C22H28Br2N4O2PdS2 (space group P-1) by HSE06 => calculated band gap 3.17 eV
NaLi2Mn(CO3)(PO4) (space group P-1) by HSE06 => calculated band gap 5.33 eV
Dion–Jacobson RbLaTa2O7 by HSE06 => calculated band gap 3.86 eV [lab value: optical gap = 3.88 eV (roughly, at an unstated temperature, from a Tauc plot, on a powder)]
Li8CrS6 (space group P63cm) by HSE06 => calculated band gap 2.32 eV
Ca3YMn3O3(BO3)4 (space group Pm) by HSE06 => calculated band gap 3.15 eV
Cs2RbZrOF5 (space group I4mm) by HSE06 => calculated band gap 6.40 eV
Eu3TiO6 (space group Cmc21) by HSE06 => calculated band gap 0.00 eV
PbFe3(CO3)4 (space group C2) by HSE06 => calculated band gap 3.67 eV
Nb2Ru3In (space group P4/mmm) by r2SCAN => calculated band gap 0.00 eV
Sc2Co3Si (space group R-3m) by r2SCAN => calculated band gap 0.00 eV
C4H9NO (space group P21/c) by HSE06 => calculated band gap 6.62 eV
Cd2FeSbO6 (space group R3) by HSE06 => calculated band gap 2.87 eV
Mg2Pt3Zn4 (space group C2/m) by r2SCAN => calculated band gap 0.00 eV
La2Fe2C2N (space group C2/m) by r2SCAN => calculated band gap 0.00 eV
Sr2MgZrS5 (space group Cmc21) by HSE06 => calculated band gap 2.08 eV
Li5OsO5 (space group C2/m) by HSE06 => calculated band gap 2.73 eV
Ba2TmInSe5 (space group Cmc21) by r2SCAN+rVV10 (remark: 4f levels left out) => calculated band gap 1.63 eV
Ag2Mg3(AsO4)3 (space group C2/c) by HSE06 => calculated band gap 2.12 eV
Sc4BBrCl4 (space group C2/m) by r2SCAN => calculated band gap 0.00 eV
LiTlCaF6 (space group P42nm) by HSE06 => calculated band gap 5.61 eV
Ca(SeH)I (space group P63mc) by HSE06 => calculated band gap 4.52 eV
BaMo2F8 (space group Immm) by r2SCAN+U => calculated band gap 4.33 eV
Cs3PrDy2S6 (space group C2/m) by r2SCAN+rVV10 (remark: 4f levels left out) => calculated band gap 2.40 eV
TlF3 (space group Im-3) by HSE06 => calculated band gap 3.29 eV
SrGeSeO6 (space group P-31c) by HSE06 => calculated band gap 4.87 eV
HoPdSb (space group F-43m) by r2SCAN (remark: 4f levels left out) => calculated band gap 0.28 eV
Li4Cr3VO8 (space group P2/m) by HSE06 => calculated band gap 3.12 eV
Ba4YIr3O12 (space group C2/m) by HSE06 => calculated band gap 1.23 eV
La2AuSn3 (space group Fmmm) by r2SCAN => calculated band gap 0.00 eV
K3Sr2OsO6 (space group C2/m) by r2SCAN => calculated band gap 1.68 eV
CaNi4Zn8 (space group I4/mmm) by r2SCAN => calculated band gap 0.00 eV
MnAl2Br2Cl6 (space group C2/m) by HSE06 => calculated band gap 5.31 eV